Simulation summary

## cubic Cs$_{2}$AgBiBr$_{6}$ [No. 225]
r²SCANh results
calculated smallest direct band-gap energy E$_{g}$,dir: 3.29 eV
experimental value: Cs2AgBiBr6 (Fm-3m): smallest direct gap = 2.5 eV (film, optical absorption)